DFT results

When the (110) surface of MgPtAgGa (F-43m) (4.5 Å film) is calculated with HSE06, the computed band gap is 0.00 eV.

We ran HSEsol on Mg2CoAs2O8 (P-1) and found that its computed band gap is 3.93 eV.

When the (10-10) surface of Sc3CuZn3Si2 (P-62m) (22.1 Å film) is calculated with HSE06, the computed band gap is 0.00 eV.

When Cu2ZnIn2Se4S (Cm) is calculated with r2SCAN0, the computed band gap is 1.64 eV.

When AgBr<sub>3</sub> (R-3m, No. 166) is calculated with HSE06, the computed band gap is 1.25 eV.

We ran r2SCAN on the (1 0 1) Zr<sub>4</sub>Ag surface (I4/m, No. 87) (film thickness 3.6 Å) and found that its computed band gap is 0.00 eV.

We ran HSE06 on the (1 0 1) HfTa<sub>4</sub>Si<sub>3</sub> surface (I4/mcm, No. 140) (film thickness 4.5 Å) and found that its computed band gap is 0.00 eV.

We ran PBEsol on the (100) surface of K2AgAuS2 (C2/m) (12.1 Å film) and found that its computed band gap is 2.01 eV.

When the (0 0 1) Ag<sub>2</sub>Se surface (Pnma, No. 62) (film thickness 13.8 Å) is calculated with HSE06, the computed band gap is 0.37 eV. Experimentally, bulk Ag2Se (P212121) has a band gap of 0.2 eV (polycrystal).

We ran r2SCAN+D3(BJ) on HfSe<sub>3</sub> (P2<sub>1</sub>/m, No. 11) and found that its computed band gap is 0.54 eV. When it is measured, the optical gap is 1.02 eV (ZrSe3 type, diffuse reflectance spectroscopy).

When CaZnGe (P-62m, No. 189) is calculated with HSE06, the computed band gap is 0.00 eV.

We ran HSE06 on the (11-20) Mn<sub>2</sub>Fe<sub>2</sub>Co surface (R3m, No. 160) (film thickness 4.8 Å) and found that its computed band gap is 0.00 eV.